First-principles data

[HSE06] NpHI6 in C2/m, monoclinic: calculated band gap = 0.49 eV
[r2SCAN] OsY2LiO6 in P2_1/c, monoclinic: electron mass (at 25° from [101]) = 3.0 m_e, electron mass (along b) = 5.0 m_e, electron mass (at 10° from [10−1]) = 7.1 m_e
[r2SCAN] Cr2ThB6 in Immm, orthorhombic: reflectance (450 nm) = 48 %, reflectance (550 nm) = 52 %, reflectance (633 nm) = 56 %, reflectance (650 nm) = 57 %
[r²SCAN+rVV10] Cd2CaCs3Br9 in P-3m1, trigonal: volume = 34.1 Å³ per atom
[r2SCAN] TcPm6O12 in R-3, rhombohedral (remark: 4f levels left out): calculated band gap = 0.36 eV
[HSE06] TiSc2Na3Te6 in C2/m, monoclinic: calculated band gap = 1.21 eV
[r2SCAN] Al5RhY in P4/mmm, tetragonal: elastic constant (C11) = 208 GPa, elastic constant (C12) = 38.9 GPa, elastic constant (C13) = 52.7 GPa, elastic constant (C33) = 211 GPa, elastic constant (C44) = 74.6 GPa, elastic constant (C66) = 56.9 GPa
[HSE06] Au2USi2 in P4/nmm, tetragonal: calculated band gap = 0.00 eV [measured: Au2USi2 (I4/mmm): band gap = 0 eV (a metal, no gap)]
[r²SCAN+U] Co3MgP8O24 in C2, monoclinic: bulk over shear modulus = 1.66, longitudinal sound speed = 6.24 km/s, transverse sound speed = 3.60 km/s, mean sound speed = 4.00 km/s, Debye temperature = 522 K, minimum lattice thermal conductivity = 1.4 W/(m K)
[r²SCAN+rVV10] Li2B2O8H4 in P2_1/c, monoclinic: mean Bader basin volume (Li) = 2.9 Å³, mean Bader basin volume (H) = 1.8 Å³, mean Bader basin volume (B) = 1.2 Å³, mean Bader basin volume (O) = 14.1 Å³
[r²SCAN+rVV10] InLaSr2Se4 in P2/m, monoclinic: bulk over shear modulus = 1.87, longitudinal sound speed = 3.92 km/s, transverse sound speed = 2.19 km/s, mean sound speed = 2.43 km/s, Debye temperature = 232 K, minimum lattice thermal conductivity = 0.47 W/(m K)
[r2SCAN] ZrSc4N5 in Immm, orthorhombic: permittivity at 633 nm (ε1) = 3.0, permittivity at 633 nm (ε2) = 0.49
[r2SCAN] K2Zn(SO4)2·6H2O in P21/c: elastic constant (C46) = -0.2 GPa
[r2SCAN] VTa2C2 in R-3m, rhombohedral: elastic constant (C11) = 511 GPa, elastic constant (C12) = 123 GPa, elastic constant (C13) = 166 GPa, elastic constant (C33) = 513 GPa, elastic constant (C44) = 160 GPa, elastic constant (C14) = -26.1 GPa
[r2SCAN] GdHfF7 in P21: calculated least direct gap = 6.51 eV, calculated band gap with spin-orbit coupling = 6.23 eV
[r2SCAN] AgBa2GeSi2 in Fmmm, orthorhombic: formation energy = -0.55 eV per atom
[r2SCAN] RhCa4 in I4_1/amd, tetragonal: elastic constant (C11) = 55.3 GPa, elastic constant (C12) = 14.4 GPa, elastic constant (C13) = 17.4 GPa, elastic constant (C33) = 35.3 GPa, elastic constant (C44) = 16.7 GPa, elastic constant (C66) = 15.4 GPa
[r2SCAN] Ba3SrCa2W2O12 in P1: mean electron effective mass = 0.97 electron masses
[r²SCAN+rVV10] Ca5Sb2 in C2/c, monoclinic: nearest neighbours (Ca–Sb) = 3.13 Å
[HSE06] Sn4Ca3SrO12 in Pm, monoclinic: calculated least direct gap = 4.09 eV, calculated band gap with spin-orbit coupling = 3.98 eV, calculated least direct gap with spin-orbit coupling = 4.10 eV
[r2SCAN] Au4Ni2La3 in C2/m, monoclinic: colour CIELAB (L*) = 77, colour CIELAB (a*) = 0.00, colour CIELAB (b*) = 0.00, colour CIELAB (C*) = 0.00
[r2SCAN] Mo5VSi2 in P-4m2, tetragonal: reflectance (450 nm) = 58 %, reflectance (550 nm) = 61 %, reflectance (633 nm) = 61 %, reflectance (650 nm) = 61 %
[r2SCAN] Fe2TaB2 in P2_1/m, monoclinic: magnetisation = 0.17 T, spin polarisation at Fermi level = -18 %
[r2SCAN] IrRh3Fe4 in Pmmm, orthorhombic: states at the Fermi level per eV per atom of its element (Fe 3d) = 1.24, states at the Fermi level per eV per atom of its element (Rh 4d) = 0.29, states at the Fermi level per eV per atom of its element (Ir 5d) = 0.21